Computed values

- Sn2Ge2P2IBr, sheet, +0.75% biaxial strain in its plane: PET-OMAD-S (machine-learned potential) strain energy 0.630 meV per atom, mean in-plane 2D stress (positive = tensile) 0.595 N/m
- VZrHfN₃ [P3m1, no. 156], [112̄0]–[0001] shear strain: +2.25%: LDA (remark: doubtful) electronic density of states near the Fermi level (within about 0.2 eV) 0.498 states/eV per atom
- ordered Sn₀.₅Ge₀.₅C₇ [P4̄m2, no. 115], at 8 gigapascals: GFN1-xTB (tight binding) cell volume per atom 7.2 Å3/atom
- LaF3 [Pnma]: HSE06@PBE calculated smallest valence-to-conduction band gap at the same k-point 10.29 eV; vs experiment: LaF3 (P-3c1): band gap = 10.0 eV (approximate)
- ordered Cd₀.₂Zn₀.₈S [P3m1, no. 156], under biaxial strain of -2% in the (0001) plane: r²SCAN cell parameter a 3.785 angstrom, cell length c 32.38 angstrom, D_calc 4.417 g/cc, ⟨d_NN⟩ 2.337 angstrom, shortest S–neighbor distance in the first coordination shell 2.312 angstrom, maximum distance from S to its first-shell neighbors 2.519 angstrom
- ZrCs₂F₄Br₂ [P4/mmm, no. 123]: PET-MAD-S 1.6 (machine-learned potential) (remark: without LO-TO splitting) highest phonon wavenumber at q = 0 (without LO–TO splitting) 558 cm^-1
- HfGeO₄ [Pmn2₁, no. 31]: HSE06@PBE calculated band gap E_g 5.65 eV
- CuCoNiAl3 [P3m1]: PET-OMat-S (machine-learned potential) G_H 61.93 GPa, Hill-averaged Young's modulus 163.1 GPa, single-crystal elastic constant C11 271.5 GPa, single-crystal elastic constant C12 102.8 GPa, single-crystal elastic constant C13 75.64 GPa, single-crystal elastic constant C33 286.7 GPa
- Co3InSnS2 [R-3m], +0.75% shear strain between [11-20] and [0001]: GGA-PBEsol strain energy 0.171 meV per atom, τ 0.469 GPa
- TaLaO₄ [P2/c, no. 13], ε_[001] = +1%, uniaxial: r²SCAN electron effective mass m* 1.66 mₑ
- MoMnAl [I4mm]: GGA-PBEsol cell volume per atom 13.2 Å3/atom
- IrRu₃O₈ [C2/m, no. 12]: r²SCAN cell parameter a 8.973 angstrom, unit cell dimension b 6.266 angstrom, cell length c 4.485 angstrom, D_calc 8.210 g/cc, ⟨d_NN⟩ 1.944 angstrom, lattice angle β of the conventional cell 90.03 degrees
- Ta2CS [R-3m], -2.4% biaxial strain in the (10-10) plane: PET-OMAD-S (machine-learned potential) cell volume per atom 13.1 Å3/atom
- Ta₂O₅ [Pmmn, no. 59], ε_[010] = +2.25%, uniaxial: GGA-PBEsol cell volume per atom 14.0 Å3/atom; vs experiment: unstrained Ta2O5 (Pmmm): volume = 12.73 Å³/atom (diffraction)
- Ca₃AsBr₃ [Pm3̄m, no. 221]: r²SCAN G_H 25.42 GPa, Hill-averaged Young's modulus 62.40 GPa, single-crystal elastic constant C11 89.51 GPa, single-crystal elastic constant C12 12.45 GPa, single-crystal elastic constant C44 19.13 GPa
- DyCo2SnGe [I4mm]: PET-OMat-S (machine-learned potential) ΔH_f -0.42 eV atom⁻¹